Computed values

formula	space group	case	functional	remark	result	observed
monoclinic chromium manganese telluride (Cr$_{3}$MnTe$_{4}$)	P2/m	-	DFT (PBEsol)	-	formation energy 0.04 eV/atom	-
orthorhombic cadmium zinc tin oxide (CdZnSnO$_{4}$)	Pmc2$_{1}$	under 8 GPa pressure	PW91	doubtful	hole mass (harmonic mean over directions) 2.286 m_e	-
CoNi3Si2	Pmc21	+4.5% shear strain between [100] and [010]	DFT-LDA	-	density of states within about 0.4 eV of the Fermi level 0.494 states/eV per atom; energy relative to the unstrained cell 6.195 meV/atom; shear stress 4.259 GPa	-
tetragonal sodium lanthanum molybdenum oxide (NaLaMoO$_{5}$)	P4/nmm	-	DFT (PBEsol)	-	formation energy -2.53 eV/atom	-
monoclinic hafnium zirconium titanium hydride (Hf$_{2}$ZrTi$_{3}$H$_{6}$)	Pm	uniaxial strain ε = +1.2% along [001]	DFT (PBE)	-	density of states within about 0.4 eV of the Fermi level 0.598 states/eV per atom; energy relative to the unstrained cell 0.793 meV/atom; uniaxial stress, positive in tension 1.904 GPa	-
Zr2GeSiO8	I-4	-	HSE06@PBE	-	calculated smallest direct gap 6.202 eV	-
orthorhombic Ga$_{2}$InN$_{2}$Sb	Imm2	-	PET-OMat-S (machine-learned potential)	-	formation energy -0.06 eV/atom	-
GeSb2Se2Te2	-	sheet, -1.5% biaxial strain in its plane	RPBE	-	electron effective mass 0.34 m_e	-
MoS$_{2}$ (molybdenum disulfide)	-	nanosheet	DFT-LDA	doubtful	hole mass (harmonic mean over directions) 3.305 m_e	-
orthorhombic magnesium cadmium fluoride (Mg$_{3}$CdF$_{8}$)	Cmmm	-	PET-OMAD-S (machine-learned potential)	-	volume 12.0 Å³/atom	-
tetragonal strontium zinc germanide (SrZn$_{2}$Ge$_{2}$)	I4/mmm	under 0.5 GPa pressure	DFT (PBE)	-	density of states within about 0.2 eV of the Fermi level 0.239 states/eV per atom	-
Pb2ZrSnO6	R3m	at 2.5 GPa	DFT-LDA	-	lattice constant a 5.748 Å; lattice constant c 14.25 Å; density 8.800 g/cm³; mean distance to the nearest neighbour 2.098 Å; shortest distance from Pb to its first shell of neighbours 2.434 Å; longest distance from Pb to its first shell of neighbours 2.470 Å	-
beta-quartz-type iron phosphate	-	-	revTPSS	not the ground state	largest spin moment on one atom 3.995 μB	FePO4 (Pnma): ordered moment 4.15 μB (for Fe, at 2 K, by neutron diffraction, on a powder)
hexagonal Ba$_{2}$H$_{3}$NO$_{6}$	P$\bar{6}$2m	(0001) biaxial strain, ε = +3.6%	GW (G0W0@PBE)	-	calculated smallest direct gap 6.166 eV	-
orthorhombic ScTaO$_{4}$ (scandium tantalate)	Pmn2$_{1}$	-	SevenNet-l3i5 (machine-learned potential)	without LO-TO splitting	highest zone-center phonon 954 cm-1	-
hexagonal YSeH	P$\bar{6}$m2	uniaxial strain ε = +1.2% along [11$\bar{2}$0]	DFT-LDA	-	lowest optical phonon at the zone centre (negative if imaginary) 193.8 cm⁻¹	-
InAlN2	P3m1	-	GW (G0W0@PBE)	-	calculated smallest direct gap 1.733 eV	Al0.5In0.5N (alloy, wurtzite, P63mc): optical gap 2.56 eV (film, sputtered on sapphire, degenerate n-type 10^20-10^21 cm-3, Burstein-Moss shifted)
trigonal strontium zirconium titanium oxide (Sr$_{3}$ZrTi$_{2}$O$_{9}$)	P$\bar{3}$m1	under +0.75% shear between [11$\bar{2}$0] and [0001]	rigid-ion Morse (force field)	-	energy relative to the unstrained cell 0.198 meV/atom; shear stress 0.661 GPa	-
monoclinic AlInAsSb	Pm	constrained to the GaAlAsSb lattice	B3LYP	-	calculated smallest direct gap 1.220 eV	-
MgCdGe2P4	I-4	+2.4% biaxial strain in the (001) plane	DFT (PBEsol)	-	lattice constant a 5.871 Å; lattice constant c 10.37 Å; density 3.772 g/cm³; mean distance to the nearest neighbour 2.394 Å; shortest distance from Mg to its first shell of neighbours 2.550 Å; longest distance from Mg to its first shell of neighbours 2.550 Å	-
zinc-blende aluminum arsenide	F$\bar{4}$3m	-	DFT (PBE)	-	mean electronic relative permittivity 9.563; long-wavelength refractive index (mean over directions) 3.092; birefringence (extraordinary less ordinary index) 0.000	electronic permittivity 8.2 (zinc-blende), refractive index 3.2 (300 K)
tetragonal Ti$_{5}$CN$_{4}$	I4/m	(001) biaxial strain, ε = +0.8%	DFT (PBEsol)	-	calculated band gap 0.00 eV	-
monoclinic manganese zinc oxide (MnZnO$_{2}$)	Cm	-	MACE-MPA-0 (machine-learned potential)	doubtful	bulk modulus 121 GPa	-
rhombohedral ScSbSe$_{2}$Te	R3m	-	DFT-LDA	-	volume 26.0 Å³/atom	-